First-principles data

Q: What does HSE06@PBE give for a sheet of α-GeSe (Pnma) (3 layers)?
A: The calculated band gap is 1.4 eV.
In experiments on GeSe (Pnma), the band gap is 1.26 eV (nanostructure, 4 layers, diffuse reflectance).

Q: What does r2SCAN+rVV10 give for the Sc2GeHfO7 (010) surface (Cm) (8.8 Å thick) (remark: doubtful: it includes the strain energy of another functional's geometry)?
A: The surface energy σ is 1.4 J m⁻².

Task: estimate the DFT-PBEsol result for the (001) facet of Ni (nickel) (5.3 Å thick).
Answer: calculated band gap 0.0 eV
As measured, bulk Ni (Fm-3m) has a band gap of 0 eV (a metal, no gap).

Task: estimate the DFT-PBEsol result for the 4H-silicon carbide (10-10) surface (8.0 Å slab, dangling bonds saturated with H) (remark: doubtful: it includes the strain energy of another functional's geometry).
Answer: excess energy per unit surface area vs. the bulk and free H2 molecules -0.020 J m⁻²

Task: estimate the DFT-PBEsol result for the (010) surface of SnGeO4 (Cmmm) (13.1 Å film).
Answer: IP 7.5 eV

Task: estimate the WC result for In3GaSb2P2 (Amm2) (remark: doubtful: it includes the strain energy of another functional's geometry).
Answer: ΔEf -0.1 eV/atom

Task: estimate the rSCAN result for AuAg9InBi (Amm2) (remark: doubtful: it includes the strain energy of another functional's geometry).
Answer: ΔEf 0.0 eV/atom

Task: estimate the rVV10 result for a neutral Mo-on-Te antisite in WMoS2Te2 (P-6m2) (under -1.6% of biaxial strain in the (0001) plane (on the ordered crystal's own axes), 24-atom cell, from the pure elements).
Answer: E_f 2.9 eV

Task: estimate the PET-MAD-S 1.6 (machine-learned potential) result for the Sr2Ca2SiGe (100) surface (Pmn21) (9.8 Å thick).
Answer: surface energy σ 0.8 J m⁻²

Task: estimate the DFT-PBEsol result for the SnGeN2 (010) surface (Ima2) (3.8 Å thick).
Answer: avg. NN distance rNN 1.881 Å, extent of the slab's atomic coordinates along the surface normal 2.221 Å and shortest interatomic distance 1.750 Å

Task: estimate the MACE-MPA-0 (machine-learned potential) result for the Ti2PtZn (110) surface (P4mm) (6.8 Å thick).
Answer: surface energy σ 1.4 J m⁻²

Task: estimate the DFT-PBE result for the MoGaSi (0001) surface (P3212) (11.0 Å thick).
Answer: surface energy σ 2.0 J m⁻²

Q: What does DFT-PBEsol give for Cd2SeTe (Pmn21)?
A: The calculated lowest direct band-gap energy E_dir is 0.317 eV.

Task: estimate the DFT-PBEsol result for Zn3CdSn2O8 (Pm).
Answer: bulk modulus B0 145 GPa

Task: estimate the DFT-PBE result for a neutral In vacancy in ScCu2InO4 (P-3m1) (32-atom cell).
Answer: calculated largest Eg near the Fermi energy 1.632 eV and calculated energy separation between the highest filled and lowest empty states 0.000 eV

Q: What does hybrid DFT (HSE06) give for a neutral Ti-on-Ge antisite in TiGeO4 (I41/a) (supercell size: 24 atoms)?
A: The calculated largest Eg near the Fermi energy is 4.291 eV and the calculated energy separation between the highest filled and lowest empty states is 4.291 eV.

Q: What does PET-OMat-S (machine-learned potential) give for Li4MgBi3 (I4/mmm) (remark: doubtful: the cell and its end members may not have kept one structure)?
A: The enthalpy of mixing ΔH_mix from the P4/mmm end members LiBi and LiMg is -50.41 meV atom⁻¹.

Task: estimate the DFT-PBEsol result for Cu2InAlO4 (R-3m) (remark: without LO-TO splitting).
Answer: highest optical phonon frequency at Γ 748 cm-1

Task: estimate the DFT-PBEsol result for orthorhombic-I hafnium oxide (Pbca).
Answer: calculated lowest direct band-gap energy E_dir 4.001 eV
As measured, HfO2 (monoclinic, P21/c) has a smallest direct gap of 5.61 eV (powder, 300 K, diffuse reflectance).

Task: estimate the DFT-PBEsol result for the HfNbCN (11-20) surface (R3m) (4.8 Å thick) (remark: doubtful: it includes the strain energy of another functional's geometry).
Answer: surface energy σ 3.4 J m⁻²

Q: What does DFT-PBE give for Hf2Ti2NbC2N3 (Imm2)?
A: The electronic density of states near the Fermi level (within about 0.4 eV) is 0.345 states/eV per atom.

Task: estimate the DFT (r2SCAN) result for a neutral Te-on-Bi antisite in Bi2O2Te (bismuth oxytelluride) (I4/mmm) (supercell size: 25 atoms).
Answer: electronic density of states near the Fermi level (within about 0.4 eV) 0.122 states/eV per atom

Q: What does DFT (LDA) give for neutral interstitial S in β-mercury sulfide (32-site supercell, μ_Hg at the Hg-rich limit) (remark: doubtful: it includes the strain energy of another functional's geometry)?
A: The E_f is 1.5 eV.

Task: estimate the DFT (r2SCAN) result for the TaNbAsP (010) surface (Pc) (14.3 Å thick).
Answer: conduction band minimum below the vacuum level 4.1 eV